Compound  Space group  Functional  Theoretical largest gap near EF [eV]  Theoretical electronic gap between occupied and empty levels [eV]  experiment
BaS2  C2/c  HSE03  2.498  2.498  BaS2 (C2/c): band gap = 2.72 eV (nanostructure, diffuse reflectance)